First-principles data

Task: estimate the r2SCAN+U shifted to the HSE06 gap result for Gd₂V₂O₇ (space group Fd-3m).
Answer: coefficient of direct absorption for 589 nm light 0.00 per μm and ideal solar cell efficiency for a 0.5 μm thick absorber with direct absorption only 8.5 %

Task: estimate the DFT-r2SCAN result for La3SnO6 (space group Cmc21).
Answer: principal EFG component Vzz at the Sn site -7.78 ×10²¹ V/m² and tin electric field gradient (EFG) asymmetry parameter 0.95

Task: estimate the DFT-HSE06 result for BiMnAlO₅ (space group Pbam).
Answer: calculated Eg 2.14 eV

Task: estimate the DFT-r2SCAN result for monoclinic PdBi₂.
Answer: mean atomic volume 25.7 Å3/atom
In experiments on it, the volume is 24.95 Å³/atom (diffraction).

Task: estimate the r2SCAN+U result for CrNbMoO₆ (space group C2/c).
Answer: shear modulus of elasticity 92.2 GPa, modulus of elasticity in tension 243 GPa, ν 0.32, mass per unit volume 5.67 g/cm3, bulk modulus 221 GPa and Ranganathan–Ostoja-Starzewski anisotropy index 0.49

Task: estimate the DFT-r2SCAN result for Zr₄GaC₂S (space group P-6m2).
Answer: per-atom electron population of the occupied Zr(4d) states 2.9, Zr 4d-band center vs. EF (occupied states) -2.92 eV, per-atom electron population of the occupied Ga(4s) states 1.3, Ga 4s-band center vs. EF (occupied states) -5.69 eV, per-atom electron population of the occupied Ga(4p) states 2.2 and Ga 4p-band center vs. EF (occupied states) -1.76 eV

Q: What does r2SCAN+U give for CdNiPuO₆ (space group C2/c)?
A: The principal EFG component Vzz at the Cd site is 5.11 ×10²¹ V/m², the cadmium electric field gradient (EFG) asymmetry parameter is 0.80, the principal EFG component Vzz at the Ni site is -4.00 ×10²¹ V/m², the nickel electric field gradient (EFG) asymmetry parameter is 0.08, the magnitude of CQ(Ni) is 15.7 MHz and the highest nuclear quadrupole resonance frequency of nickel is 7.83 MHz.

Task: estimate the DFT-r2SCAN result for MgTiCoRh (space group F-43m).
Answer: d(log moment)/d(log volume) 4.97 and bulk modulus 138 GPa

Q: What does DFT-r2SCAN give for LaZrNi₈B₂ (space group P6/mmm)?
A: The Re εr at 633 nm wavelength is -5.9 and the imaginary part of the relative permittivity at 633 nm is 25.

Q: What does DFT-r2SCAN give for MnRh₅Ga₄ (space group P4/mmm)?
A: The per-atom electron population of the occupied Ga(4p) states is 2.1 and the Ga 4p-band center vs. EF (occupied states) is -4.71 eV.

Q: What does DFT-r2SCAN give for TiNb₅ (space group Cmmm)?
A: The width of the photon-energy range with hyperbolic dispersion is 0.00 eV and the ⟨ε2^inter⟩ (800–2500 nm) is 43.

Task: estimate the r2SCAN+U result for nickel(III) sulfate (space group R-3).
Answer: calculated Eg 0.45 eV

Q: What does r2SCAN+U give for Cr₂(PO₄)₃ (space group R-3)?
A: The formation energy is -2.16 eV per atom.

Q: What does DFT-r2SCAN give for CaLaAu₃ (space group Cmcm)?
A: The imaginary part of the dielectric constant due to interband transitions at 0.5 eV is 81, the imaginary part of the dielectric constant due to interband transitions at 0.75 eV is 50, the imaginary part of the dielectric constant due to interband transitions at 1 eV is 35, the imaginary part of the dielectric constant due to interband transitions at 1.25 eV is 26, the imaginary part of the dielectric constant due to interband transitions at 1.5 eV is 13 and the imaginary part of the dielectric constant due to interband transitions at 2 eV is 9.3.

Q: What does r2SCAN+rVV10 give for RaCeAgSe₃ (space group Cmcm)?
A: The ΔE_hull is 0.0 meV/atom, the atomization energy per atom is 4.67 eV per atom, the mass per unit volume is 6.76 g/cm3 and the formation energy per atom including spin-orbit coupling is -1.789 eV per atom.

Q: What does DFT-r2SCAN give for NiPtCu (space group Imm2)?
A: The μ0M is 0.35 T and the electron spin polarisation at εF is -56 %.

Task: estimate the r2SCAN+U shifted to the HSE06 gap result for V₅W₃O₂₀ (space group P-1).
Answer: calculated E_onset − Eg 0.13 eV, direct absorption onset at α = 10 μm⁻¹ 2.13 eV, coefficient of direct absorption for 589 nm light 6.3 per μm and ideal solar cell efficiency for a 0.5 μm thick absorber with direct absorption only 14.2 %

Q: What does DFT-r2SCAN give for Rb₅Au₂Te (space group I4/mcm)?
A: The unscreened plasma energy of the conduction electrons is 1.45 eV, the lowest principal unscreened plasma frequency is 1.19 eV, the lowest plasmon excitation energy is 0.83 eV, the optical transparency window width ΔE above the plasmon is 0.00 eV, the absorptance averaged over the solar spectrum in the opaque limit is 79 % and the daylight transmittance of a 10 nm film is 83 %.

Task: estimate the r2SCAN+rVV10 result for Sr₂CaBiP (space group P4/mmm).
Answer: electron effective mass in the ab plane 0.059 m_e and electron effective mass along the c axis 0.17 m_e

Q: What does DFT-r2SCAN give for TiV₂AuN (space group P4/mmm)?
A: The unscreened plasma energy of the conduction electrons is 3.03 eV, the lowest plasmon excitation energy is 11.80 eV, the absorptance averaged over the solar spectrum in the opaque limit is 45 %, the daylight transmittance of a 10 nm film is 18 % and the ⟨ε2^inter⟩ (800–2500 nm) is 27.

Q: What does DFT-r2SCAN give for La₆ZnGa₅ (space group Immm)?
A: The average Bader charge of La is 1.20 e, the average Bader charge of Zn is -0.91 e and the average Bader charge of Ga is -1.26 e.

Task: estimate the DFT-r2SCAN result for MnFe₂Ga₃ (space group Cmmm).
Answer: DOS at the Fermi level 0.43 per eV per atom

Q: What does r2SCAN+U+rVV10 give for Mn₅CrO₁₂ (space group C2/m)?
A: The K/μ is 1.72, the longitudinal speed of sound is 5.58 km/s, the transverse wave speed cT is 3.19 km/s, the average sound velocity is 3.55 km/s, the Debye temperature TD is 483 K and the minimum phonon thermal conductivity is 1.4 W/mK.

Task: estimate the r2SCAN+U result for CdMn7O12 (space group Im-3) (remark: metallic, and in good metals electrons carry most of the heat).
Answer: K/μ 2.73, longitudinal speed of sound 7.31 km/s, transverse wave speed cT 3.63 km/s, average sound velocity 4.07 km/s, Debye temperature TD 561 K and minimum phonon thermal conductivity 1.7 W/mK